Computed values

HSE06 run on PbCl2 [P21/m], +1.5% biaxial strain in the (100) plane, other dimensions held finished: E_strained − E_unstrained = 2.021 meV per atom, average in-plane normal stress (+ tensile, − compressive) = 0.680 GPa
r2SCAN+D3(BJ) run on B2PAs [I-42d], uniaxially strained by -3% along [110] finished: theoretical minimum direct band gap = 1.195 eV
r²SCAN run on C15 TaCo2 [Fd-3m] finished: cell parameter a = 6.754 Å, mass per unit volume = 12.88 g/cc, mean distance to the closest neighbouring atom = 2.525 Å; vs observed: a = 6.72 Å (MgCu2 type (C15)); TaCo2 (α, MgZn2 type, P63/mmc): density 12.73 g/cm³ (X-ray density, X-ray diffraction)
LDA (VWN) run on Au2ScCdSi2 [P-6m2] finished: theoretical energy band gap = 0.00 eV
HSE06 run on Al4NP2Sb [P-4m2], ε_biax = +0.8% in the (110) plane finished: theoretical minimum direct band gap = 0.767 eV, E_strained − E_unstrained = 1.175 meV per atom, average in-plane normal stress (+ tensile, − compressive) = 1.228 GPa
PET-MAD-S 1.6 (machine-learned potential) run on Al2BeTe3Se [P1], uniaxial strain ∥ [100]: +3%, transverse dimensions constant finished: E_strained − E_unstrained = 4.637 meV per atom, tension-positive uniaxial stress = 1.774 GPa
PET-MAD-S 1.6+D3(BJ) (machine-learned potential) run on Ba2AgN [R3m] finished: lowest ω_opt(Γ) (< 0 if imaginary) = 41.92 1/cm
optPBE-vdW run on NiPtMo2 [Pmm2] finished: mean atomic volume = 14.6 Å³ per atom
LDA run on GaAlIn2NSb3 [Pmm2] finished: Γ-point frequency of the computational cell's topmost phonon branch = 498.1 1/cm
LDA run on orthorhombic AgCNS finished: mean atomic volume = 18.3 Å³ per atom; vs observed: volume 20.16 Å³/atom (diffraction)
r²SCAN run on WGe5C6 [C222] finished: electronic density of states near the Fermi level (within about 0.4 eV) = 0.305 states/eV per atom
HSE06 run on MgInBr2Cl [P4/mmm], +3% uniaxial strain along [110], other dimensions held (remark: without LO-TO splitting) finished: highest Γ-point phonon frequency = 303 1/cm